Simulation summary

At the DFT (r2SCAN) level, MnTaN2 (Cmcm, no. 63) shows an average volume per atom of 10.2 A^3/atom.
According to DFT (r2SCAN), NaFeN (P4/nmm) has an average volume per atom of 11.9 A^3/atom.
At the DFT-PBE level, HfCoP (Pnma, no. 62) shows an average volume per atom of 13.7 A^3/atom.
At the PBE0 level, BaBeSiO4 (Cm) shows an average volume per atom of 13.6 A^3/atom.
According to r2SCAN+D4, MoO2(OH)2 (Cmc21) has an average volume per atom of 10.3 A^3/atom.
According to r2SCAN+U+rVV10, VReF6 (R-3, no. 148) has an average volume per atom of 12.9 A^3/atom.
At the r2SCAN+U level, Ca2CoTeO6 (P21/c, no. 14) shows an average volume per atom of 11.8 A^3/atom.
According to DFT-PBE, CoFeF6 (P21/c, no. 14) has an average volume per atom of 13.8 A^3/atom.
According to DFT (r2SCAN), MnCrF6 (R-3, no. 148) has an average volume per atom of 11.9 A^3/atom.
At the DFT (r2SCAN) level, V6Ge2B (P-62m, no. 189) shows an average volume per atom of 12.8 A^3/atom.
At the DFT (r2SCAN) level, Sr2GaGeN (P21/m) shows an average volume per atom of 23.4 A^3/atom.
At the HSEsol level, Ag3Mg8Al3S14 (P21, no. 4) shows an average volume per atom of 21.7 A^3/atom.
According to r2SCANh, LuHfSbO6 (P321, no. 150) has an average volume per atom of 12.5 A^3/atom.
According to DFT-PBE, Mg2MnAs2 (Ibam, no. 72) has an average volume per atom of 19.4 A^3/atom.
At the r2SCANh level, CsScSe2 (P63/mmc, no. 194) shows an average volume per atom of 29.1 A^3/atom.
At the DFT (r2SCAN) level, Cs2Pd3Tl3Pb2 (R-3m, no. 166) shows an average volume per atom of 31.1 A^3/atom.
According to r2SCAN+rVV10, NbNI (Pmmn, no. 59) has an average volume per atom of 22.0 A^3/atom.
At the DFT (r2SCAN) level, LiMg24Zr4 (I-43m, no. 217) shows an average volume per atom of 22.4 A^3/atom.
At the r2SCAN+U level, Na3FeF6 (Fm-3m, no. 225) shows an average volume per atom of 13.4 A^3/atom. Measurements on Na3FeF6 (P21) find a volume of 12.60 Å³/atom (diffraction).
At the DFT (r2SCAN) level, SrFe2N3 (Cc, no. 9) shows an average volume per atom of 12.8 A^3/atom.
According to DFT (r2SCAN), BaNi4Si4 (I4/m, no. 87) has an average volume per atom of 15.2 A^3/atom.
According to DFT (r2SCAN), fluorite-type LuH2 (Fm-3m) has an average volume per atom of 10.4 A^3/atom. As measured, it has a volume of 10.62 Å³/atom (diffraction).
At the DFT (r2SCAN) level, Cr2BeB6 (P6/mmm, no. 191) shows an average volume per atom of 7.6 A^3/atom.
At the DFT (r2SCAN) level, Rb2IrF6 (P-3m1, no. 164) shows an average volume per atom of 16.2 A^3/atom. In experiments on it, the volume is 16.45 Å³/atom (296 K, diffraction).